Calculated properties

When a Ga-on-Si substitution (site 4 of 9) in Sn5Si9 in Cm (1 of 27 replaced) is calculated with DFT (PBE), the unit-cell parameter a is 7.214 angstrom, the length of lattice vector b is 4.164 angstrom, the cell parameter along the c axis is 24.11 angstrom, the doped-site bond distance d_avg, averaged over the 4 nearest neighbours is 2.553 angstrom and the lattice volume change on a per-atom basis is 0.245 %.
We ran DFT (PBEsol) on Ta4ZrC5 in R-3m and found that its unit-cell parameter a is 3.170 angstrom and its cell parameter along the c axis is 38.86 angstrom.
We ran DFT (PBEsol) on luzonite AlGa3As4 in P-43m and found that its unit-cell parameter a is 5.689 angstrom.
When Nb2PdS6 in C2/m is calculated with rev-vdW-DF2, the unit-cell parameter a is 11.87 angstrom, the length of lattice vector b is 3.258 angstrom, the cell parameter along the c axis is 9.958 angstrom, the D_calc is 4.642 g/cc, the mean nearest-neighbor separation is 2.413 angstrom and the lattice angle β of the conventional cell is 115.8 °.
We ran DFT (PBE) on a B-on-Si substitution in GeSiO4 in Cmmm (1 of 4 replaced) and found that its unit-cell parameter a is 6.176 angstrom, its length of lattice vector b is 6.288 angstrom, its cell parameter along the c axis is 2.799 angstrom, its doped-site bond distance d_avg, averaged over the 6 nearest neighbours is 2.000 angstrom and its lattice volume change on a per-atom basis is 2.140 %.
When a Pb-on-Au substitution in P-AuBr (doped at 1 in 16, biaxially strained by -1.6% in the (001) plane) is calculated with PBE+D3(BJ), the unit-cell parameter a is 4.138 angstrom, the cell parameter along the c axis is 12.87 angstrom, the doped-site bond distance d_avg, averaged over the 2 nearest neighbours is 2.960 angstrom and the lattice volume change on a per-atom basis is 2.103 %.
In experiments on HInO2 (Pmn21), a = 3.27, b = 4.56, c = 5.26 Å (diffraction, on the paper's own axes) and the density is 6.25 g/cm³ (X-ray density). When HInO2 in Pmn2_1 is calculated with DFT (PBEsol), the unit-cell parameter a is 3.293 angstrom, the length of lattice vector b is 4.555 angstrom, the cell parameter along the c axis is 5.295 angstrom, the D_calc is 6.182 g/cc, the mean nearest-neighbor separation is 1.433 angstrom and the shortest interatomic distance is 1.086 angstrom.
We ran DFT (PBEsol) on a Sb-on-Ge substitution in thortveitite-type In2Ge2O7 in C2/m (1 of 6 replaced) and found that its unit-cell parameter a is 6.599 angstrom, its length of lattice vector b is 8.957 angstrom, its cell parameter along the c axis is 5.038 angstrom, its doped-site bond distance d_avg, averaged over the 4 nearest neighbours is 1.933 angstrom and its lattice volume change on a per-atom basis is 2.467 %.